Simulation summary

Zn2PtPd6 (space group P42/mnm)
functional: DFT (r2SCAN)
remark: the magnetic order is undecided
highest magnetic moment on any atom: 0.11 Bohr magnetons
saturation magnetisation μ_0M_s: 0.06 T
magnitude of the spin polarization at the Fermi level: 40 %
energy gain of the FM state over the most stable alternative spin configuration: 1 meV per magnetic atom

RuSc23Y8O48 (space group P2)
functional: DFT (r2SCAN)
average volume per atom: 12.6 Å³/atom

AuHf3N (space group Pm-3m)
functional: DFT (r2SCAN)
average volume per atom: 16.8 Å³/atom

NiTe (space group R-3m)
functional: r²SCAN+rVV10
energy cost of exfoliation per unit area (ΔE_exf): 36.2 meV/Å²
exfoliation energy without dispersion correction: 17.12 meV/Å²

SnCu8Sr7O16 (space group C2)
functional: r²SCAN+U
average volume per atom: 13.1 Å³/atom

Pb2Rh3Ba (space group P6/mmm), neutral Rh vacancy defect (VRh)
functional: r²SCAN with the RPA's correction
Rh vacancy formation energy with RPA correction: 0.70 eV

Sn8ZrPb7Te16 (space group C2/m)
functional: r²SCAN+rVV10
average volume per atom: 32.5 Å³/atom

MgCa2O3 (space group P-3m1), interstitial S (S_i)
functional: the study of a defect (r²SCAN, against HSE06's band edges)
E_form (mid-gap Fermi level, growth conditions favoring the defect): 4.85 eV
interstitial formation energy at mid-gap (elemental reference): 4.01 eV

ordered Hf0.75Ti0.25C (space group R-3m)
functional: DFT (r2SCAN)
incompressibility: 246 GPa

Zr5Si2As2(100) slab (space group Cmce)
functional: DFT (r2SCAN)
remark: on (100), N next to Zr, H to As and Zr
ΔE‡_diss(NH3*, r²SCAN): 1.01 eV
NH3 dissociation barrier starting from the gas-phase molecule at the r2SCAN level: 0.03 eV
transition-state energy E_TS for dissociative adsorption of NH3 (r²SCAN): 0.027 eV

Hf4CN(100) slab (space group I41md)
functional: DFT (r2SCAN)
work function: 3.55 eV

PtRu2 (space group I4/mmm)
functional: DFT (r2SCAN)
G: 178 GPa
Young's modulus (Y): 446 GPa

RuTeSe(201) slab (space group P213)
functional: DFT (r2SCAN)
surface formation energy: 1.23 J/m²

SnS (space group Pnma)
functional: HSE06+D3
average volume per atom: 23.1 Å³/atom
observed: volume 24.31 Å³/atom (diffraction)

YCrB2O6 (space group R-3)
functional: hybrid DFT (HSE06)
theoretical minimum vertical gap between the valence and conduction bands: 5.18 eV

Zn2CdMgTe4 (space group I-42m)
functional: r²SCAN+rVV10
remark: no self-trapped carrier was found
self-trapping energy of the hole polaron: 0.00 eV

VHfGe(112) slab (space group P4/nmm)
functional: DFT (PBEsol)
surface formation energy: 2.42 J/m²

PrLi2Ge2(001) slab (space group I4/mmm)
functional: DFT (r2SCAN)
surface formation energy: 0.96 J/m²

Rh3TiMg2 (space group P-3m1)
functional: DFT (r2SCAN)
root mean square Fermi velocity: 6.09 10⁵ m/s
ω_p,a: 4.90 eV
intraband plasma frequency for b-axis polarisation: 4.90 eV
plasma frequency ω_p along c: 4.52 eV

Sn8NiCd7Cu16S32 (space group Fmm2)
functional: r²SCANh
remark: the magnetic order is undecided
highest magnetic moment on any atom: 1.47 Bohr magnetons
saturation magnetisation μ_0M_s: 0.02 T

Sc2InSe4 (space group Cmcm)
functional: DFT (r2SCAN)
E_f: -1.49 eV/atom

TaScC (space group P-3m1)
functional: DFT (r2SCAN)
average volume per atom: 15.4 Å³/atom

GaV3C2 (space group P63/mmc), interstitial B (B_i)
functional: DFT (r2SCAN)
remark: with one C atom pushed out of its site
binding energy of an extra boron atom to the host lattice: -2.16 eV
lattice volume expansion due to a single boron interstitial: 8.4 Å³

ordered Sc2Se0.5S2.5 (space group C2/m), Te replacing S (TeS)
functional: the study of a defect in HSE06 (in r²SCAN's lattice)
donor level below the CBM (HSE06): 0.38 eV
HSE06 energy separation between the deepest defect level and the nearest band edge: 0.47 eV

AlRuCo4 (space group C2/m)
functional: DFT (r2SCAN)
theoretical electronic band gap: 0.00 eV

Ga3RuSm3 (space group C2/m)
functional: r²SCAN+rVV10
incompressibility: 78 GPa

chalcopyrite CuBSe2
functional: DFT (r2SCAN)
r2SCAN high-frequency relative permittivity: 8.74

InCuGd (space group P-62m)
functional: DFT (r2SCAN)
highest magnetic moment on any atom: 7.21 Bohr magnetons
saturation magnetisation μ_0M_s: 1.40 T
magnitude of the spin polarization at the Fermi level: 21 %
energy gain of the FM state over the most stable alternative spin configuration: 7 meV per magnetic atom

CuNa2P (space group Cmcm)
functional: r²SCAN+rVV10
mass density: 3.05 g/cm3
formation energy with respect to competing phases: -39 meV per atom
E_coh: 2.94 eV/atom

GaB15Se16 (space group Cm)
functional: r²SCAN+D4
mass density: 4.62 g/cm3
formation energy with respect to competing phases: 53 meV per atom

Hf2CH2 (space group P-3m1)
functional: DFT (r2SCAN)
magnetic moment per atom: 0.00 μ_B/atom

Sn8Cd4Be3TiP16 (space group I-4)
functional: DFT (r2SCAN)
mass density: 4.41 g/cm3
formation energy with respect to competing phases: 82 meV per atom
E_coh: 3.35 eV/atom